Simulation summary

formula & symmetry & system & lab value & theory & remark & result \\
\hline
tetragonal Ga$_{4}$GePb$_{4}$S$_{12}$ & P$\bar{4}$2$_{1}$c, no. 114 & - & - & BEEF-vdW & - & formation energy per atom -0.63 eV per atom \\
tetragonal Br$_{6}$TeTl$_{2}$ & P4/mnc, no. 128 & - & volume 33.10 Å³/atom (diffraction) & vdW-DF3-opt2 & - & cell volume per atom 32.4 Å³ per atom \\
A15 V3Ge & Pm-3n & - & a = 4.769 Å (beta-W type (A15), X-ray diffraction) & optB86b-vdW & - & cell length a 4.727 angstrom \\
cubic sodium monosulfide & - & - & - & revPBE & - & calculated E$_{g}$ (direct) 2.50 eV \\
monoclinic EuK$_{2}$Se$_{5}$Si & P2$_{1}$/c, no. 14 & - & - & vdW-DF-cx & - & cell length a 11.634 angstrom; length of lattice vector b 9.752 angstrom; unit-cell parameter c 8.780 angstrom; lattice angle β 90.72 degrees \\
monoclinic S$_{3}$SnTl$_{2}$ & C2/m, no. 12 & - & volume 27.15 Å³/atom (diffraction) & r2SCANh & - & cell volume per atom 28.3 Å³ per atom \\
rock-salt TiN & Fm-3m & - & a = 4.246 Å (298 K, powder XRD) & r²SCAN & - & cell length a 4.241 angstrom \\
BiCuOSe & P4/nmm & on the r2SCAN structure & - & HISS & - & calculated E$_{g}$ (direct) 1.58 eV \\
cubic vacancy-ordered double perovskite rubidium hexaiodotellurate(IV) & - & - & - & vdW-DF2 & - & cell length a 12.018 angstrom \\
triclinic disilver dimolybdate & - & - & smallest direct gap 2.71 eV (diffuse reflectance) & PBE+D3 & - & calculated E$_{g}$ (direct) 1.73 eV \\
Th3Si2 & P4/mbm & - & volume 25.50 Å³/atom (diffraction) & vdW-DF3-opt2 & - & cell volume per atom 25.2 Å³ per atom \\
jadarite NaLiHSiB$_3$O$_8$ & - & - & - & HSEsol & - & formation energy per atom -2.51 eV per atom \\
BGO (bismuth orthogermanate) & - & on the r2SCAN structure & refractive index 2.15 (undoped) & r2SCAN with independent particles and HSE06's gap, at 589 nm & - & refractive index (RI) 2.06; double refraction 0.000 \\
L21 Co$_{2}$GaTi & - & - & - & GGA-PBEsol & - & spin magnetic moment μ$_{S}$ on the cobalt atom 0.58 μ_B \\
Be2C & Fm-3m & - & - & vdW-DF2 & - & elastic modulus C$_{33}$ 561 GPa; elastic modulus C$_{44}$ 184 GPa; elastic modulus C$_{66}$ 184 GPa \\
monoclinic AsK$_{3}$S$_{11}$Ta$_{2}$ & Cc, no. 9 & - & - & r2SCAN-L & - & formation energy per atom -0.96 eV per atom \\
triclinic K$_{2}$Mn(SO$_{4}$)$_{2}$·2H$_{2}$O & P$\bar{1}$, no. 2 & - & K2Mn(SO4)2(H2O)2 (phase not stated): formation enthalpy -743.7 kcal/mol (298 K) & BEEF-vdW & - & formation energy per atom -1.48 eV per atom \\
monoclinic Li$_{2}$SO$_{4}$·H$_{2}$O & P2$_{1}$, no. 4 & - & volume 10.33 Å³/atom (diffraction) & r²SCAN & - & cell volume per atom 10.2 Å³ per atom \\
AuTeI & P21/c & on the r2SCAN+rVV10 structure & optical gap 0.9 eV (approximate value, spectral reflectance) & G₀W₀@PBE & - & calculated E$_{g}$ (direct) 1.45 eV \\
monoclinic calcium aluminum silicon nitride & Cc, no. 9 & - & - & r2SCAN+rVV10 & - & binding energy per atom relative to free atoms 5.78 eV per atom \\
zircon-type holmium vanadate & - & - & C11 246.4 GPa & optB86b-vdW & - & isotropic shear modulus 52.7 GPa; Young's modulus of a randomly oriented polycrystal 141 GPa; isotropic Poisson's ratio 0.335; elastic modulus C$_{11}$ 260 GPa; elastic modulus C$_{12}$ 52.1 GPa; elastic modulus C$_{13}$ 87.8 GPa \\
alpha-Mg3Bi2 & P-3m1 & - & - & vdW-DF2 & - & cell volume per atom 30.9 Å³ per atom \\
α-elemental chromium & - & - & C44 100 GPa (bcc, single crystal, 300 K, adiabatic) & vdW-DF2 & - & elastic modulus C$_{33}$ 382 GPa; elastic modulus C$_{44}$ 85.2 GPa; elastic modulus C$_{66}$ 85.2 GPa \\
trigonal rubidium iron molybdate & P$\bar{3}$m1, no. 164 & - & - & revPBE & without LO-TO splitting & maximum zone-center phonon frequency (no LO-TO splitting) 920 cm^-1 \\
tetragonal KO2 & I4/mmm & - & - & r2SCANh & - & calculated E$_{g}$ (direct) 1.71 eV \\
trigonal bismuth tellurium iodide & P3m1, no. 156 & - & a = 4.31, c = 6.83 Å (CdI2 type (C6)) & rev-vdW-DF2 & - & cell length a 4.377 angstrom; unit-cell parameter c 6.919 angstrom \\
AsCNb$_{2}$ MAX phase & - & - & - & PBE0 & - & formation energy per atom -0.81 eV per atom \\
PdH & Fm-3m & - & a = 4.11 Å (β, NaCl type, extrapolated to stoichiometric PdH) & HSE06+D3 & - & cell length a 4.029 angstrom \\
α-samarium metal & R$\bar{3}$m, no. 166 & - & longitudinal speed of sound 2.875 km/s (293 K), transverse speed of sound 1.64 km/s, Debye temperature 169 K (calorimetric) & vdW-DF2 & - & longitudinal sound velocity 3.05 km s⁻¹; transverse acoustic velocity 1.73 km s⁻¹; θ$_{Debye}$ 174 K \\
spinel cadmium dichromium tetraoxide & Fd$\bar{3}$m, no. 227 & - & - & revTPSS & - & formation energy per atom -1.78 eV per atom \\
wurtz-stannite CdCu$_{2}$S$_{4}$Si & - & on the r2SCAN structure & band gap 2.45 eV (orthorhombic) & DD-r2SCANH with spin-orbit coupling & - & calculated E$_{g}$ (direct) 2.51 eV \\
olivine lithium iron(II) phosphate & - & - & - & r²SCAN & - & calculated E$_{g}$ (direct) 1.36 eV \\